First-principles data

CsTl3I4 in Pm-3m / r2SCAN+rVV10 / mass per unit volume: 5.69 g/cm3 / energy relative to competing phases: 58 meV atom⁻¹ / atomization energy per atom: 2.64 eV atom⁻¹
indium molybdenum telluride (InMo₃Te₃) in P6₃/m / DFT (r2SCAN) / net magnetization: 0.00 μB/atom
Sc-Mg-In compound ScMgIn₄ in P4/mmm, wavelength: 300, thickness: 10 / DFT-PBE / minimum plasma energy over polarizations: 5.05 eV / 300 nm reflectivity: 76 % / −Re(ε)/Im(ε) at a wavelength of 300 nm: 1.81 / CIELAB lightness: 88 / a* value: 2 / b* value: 3
Sc₂Ba₃O₅Te in P4/mmm / DFT (r2SCAN) / E_f: -3.21 eV atom⁻¹
Ti2Mo2AlC3 in P63/mmc / DFT (r2SCAN) / E_f: -0.65 eV atom⁻¹
BaThBr6 in Pmma / r2SCAN+rVV10 / E_f: -2.15 eV atom⁻¹
InZn₂SbO₆ in R3 / DFT (r2SCAN) / electron density-of-states effective mass: 0.23 m0 / electron effective mass in the lightest direction: 0.23 m0 / electron effective mass in the heaviest direction: 0.24 m0 / energy separation to the next conduction band at the CBM: 4.57 eV / hole density-of-states effective mass: 8.28 m0 / hole effective mass in the lightest direction: 3.31 m0
Li₃PH₂ in Pmc2₁ / r2SCAN+rVV10 / mean atomic volume: 10.7 Å³ per atom
ScSrHO₂ in P4/mmm / DFT (r2SCAN) / net magnetization: 0.00 μB/atom
CsGeI₃ in R3m / hybrid DFT (HSE06) / computed Eg^dir: 1.41 eV; vs experiment: band gap 1.6 eV
LuInF6 in R-3 / DFT (r2SCAN) (remark: without LO-TO splitting) / ω_max(Γ): 609 cm^-1
sodium indium aluminum telluride (NaIn₂AlTe₄) in I222 / r2SCAN+rVV10 / E_f: -0.59 eV atom⁻¹
Y3PdC in Cmcm, compare: mixture / RPBE / RPBE equilibrium volume: 22.64 Å³ per atom / ΔEf (RPBE): -0.479 eV atom⁻¹
BaSbSe₂I in Cmcm / DFT-PBE / mass per unit volume: 5.01 g/cm3 / energy relative to competing phases: 83 meV atom⁻¹ / atomization energy per atom: 3.26 eV atom⁻¹
potassium cobalt oxide (KCoO₂) in I-42d / r2SCAN+U / E_f: -1.42 eV atom⁻¹
SnMgGeO₅ in C2/c / DFT (r2SCAN) / mass per unit volume: 4.76 g/cm3 / energy relative to competing phases: 63 meV atom⁻¹ / atomization energy per atom: 4.99 eV atom⁻¹
NdGdB₂O₆ in P2₁/m / DFT (r2SCAN) / E_f: -3.28 eV atom⁻¹
BeZn₇Si₄O₁₆ in P2 / DFT (r2SCAN) / static dielectric constant ε0: 8.8
lead iodide (PbI₂) in Pnnm / r2SCAN, of the electrons alone / birefringence δ: 0.037 / refractive index: 2.450; vs experiment: PbI2 (P-3m1): refractive index 2.7
CaAl2Te4 in I-4 / r2SCAN+rVV10 / mean atomic volume: 33.1 Å³ per atom
Ho-Ag-Cd-Zn compound HoAgCdZn in F-43m / PBEsol, Reuss's bound at 300 K / PBEsol-calculated K_Reuss at 300 K: 79.3 GPa
A15 RhV₃ / DFT (r2SCAN) / mass per unit volume: 7.94 g/cm3 / atomization energy per atom: 5.23 eV atom⁻¹ / N(EF): 0.50 per eV per atom
InGeBr₃ in R3c / hybrid DFT (HSE06) / computed Eg^dir: 1.67 eV
Na2MgSn in P63/mmc / r2SCAN+rVV10 / E_f: -0.28 eV atom⁻¹